Computed values

Within r2SCAN, cubic boron monoarsenide (uniaxial [001] strain of -1%) is found to have a mean atomic volume of 13.6 Å³/atom. Experimentally, unstrained BAs (F-43m) has a volume of 13.63 Å³/atom (diffraction).
Within HISS, Sr3Mg3As4P2 (#189) is found to have a mean atomic volume of 24.8 Å³/atom.
SrCu2O3 (Cmmm) (at 10 GPa) was studied in r2SCAN, where its mean atomic volume equals 12.0 Å³/atom.
Within vdW-DF2, La2C2P4ClF (#6) is found to have a mean atomic volume of 23.8 Å³/atom.
Within PBEsol, Ta2K3AsO9 (#164) is found to have a mean atomic volume of 11.8 Å³/atom.
Ga2S2Te (I41md) was studied in PET-OMAD-S+D3(BJ) (machine-learned potential), where its mean atomic volume equals 23.5 Å³/atom.
Within r2SCAN+SOC, ScMg6Y (P4/mmm) is found to have a mean atomic volume of 24.1 Å³/atom.
Within PET-OMAD-S (machine-learned potential), Au2GaAlO4 (Pnnm) is found to have a mean atomic volume of 11.5 Å³/atom.
Within OFR2, white tin (elemental tin) (-0.8% biaxial strain parallel to (100)) is found to have a mean atomic volume of 26.7 Å³/atom. Experimentally, unstrained Sn (I41/amd) has a volume of 27.05 Å³/atom (diffraction).
SnGe2N4 (#74) (+1% biaxial strain parallel to (010)) was studied in r2SCAN, where its mean atomic volume equals 11.2 Å³/atom.
Within N12, YLaCa4Se6 (#12) is found to have a mean atomic volume of 25.1 Å³/atom.
Within PBEsol, Mo3HfC2N2 (#164) is found to have a mean atomic volume of 10.5 Å³/atom.
Si5C (#119) was studied in r2SCAN, where its mean atomic volume equals 16.5 Å³/atom.
YMg2As2 (#164) was studied in AM05, where its mean atomic volume equals 21.9 Å³/atom.
HfZrTaNbGe2 (C2/c) was studied in PBEsol, where its mean atomic volume equals 18.0 Å³/atom.
BaAgCuSi (R3m) was studied in vdW-DF, where its mean atomic volume equals 25.0 Å³/atom.
PbSn4GeSi2 (#82) was studied in r2SCAN, where its mean atomic volume equals 30.0 Å³/atom.
Sn3GeSi (#160) was studied in r2SCAN, where its mean atomic volume equals 29.4 Å³/atom.
IrLi4O4 (#12) was studied in r2SCAN (remark: not the ground state), where its mean atomic volume equals 12.1 Å³/atom.
Sc2GeC (#194) was studied in PBEsol, where its mean atomic volume equals 16.2 Å³/atom.
RhRu (#123) was studied in LDA, where its mean atomic volume equals 13.2 Å³/atom.
SnPd2Ca (#166) (uniaxial [1-100] strain of +3%) was studied in r2SCAN, where its mean atomic volume equals 21.5 Å³/atom.
Within SevenNet-l3i5 (machine-learned potential), NaCuC2 (P4/mmm) is found to have a mean atomic volume of 17.3 Å³/atom.
Within HSE06+D3(BJ), alpha-O (C2/m) (at 1.5 GPa) is found to have a mean atomic volume of 15.2 Å³/atom.
Within rev-vdW-DF2, ZrHfS4 (#164) (2/2 SL) is found to have a mean atomic volume of 22.2 Å³/atom.
Within PET-MAD-S 1.6 (machine-learned potential), PdAl5 (I4/mcm) is found to have a mean atomic volume of 16.7 Å³/atom.
Within LDA, tetragonal zircon BiVO4 (I41/amd) (+0.8% biaxial strain in the (001) plane) is found to have a mean atomic volume of 14.2 Å³/atom. Experimentally, unstrained BiVO4 (I41/amd) has a volume of 14.63 Å³/atom (diffraction).
Within HSEsol, Ni2HfSi2 (#139) (15 GPa) is found to have a mean atomic volume of 12.2 Å³/atom.
InAl4P4As (R3m) (+1% uniaxial strain along [1-100]) was studied in MACE-MPA-0 (machine-learned potential), where its mean atomic volume equals 22.4 Å³/atom.
Within MS1, Ga2PdRu (#123) is found to have a mean atomic volume of 13.7 Å³/atom.
Al4PAs3 (R3m) was studied in PBEsol, where its mean atomic volume equals 22.3 Å³/atom.
Within PET-OMat-S (machine-learned potential), CdAuCs2I (#129) (2 GPa) is found to have a mean atomic volume of 39.5 Å³/atom.